How well do first-principles methods describe K2Zr2O5 (Pnna)?

### Density
| source | value | notes |
|---|---|---|
| lab | 4.08 g/cm³ | β, single crystal, X-ray density |
| r2SCAN+rVV10 | 4.16 g/cm³ | calculated |
| r2SCAN+U | 4.1 g/cm³ | calculated |
| r2SCAN | 4.1 g/cm³ | calculated |

### Volume
| source | value | notes |
|---|---|---|
| lab | 15.36 Å³/atom | diffraction |
| r2SCAN+U | 15.32 Å³/atom | calculated |
| r2SCAN+rVV10 | 15.12 Å³/atom | calculated |
| r2SCAN | 15.32 Å³/atom | calculated |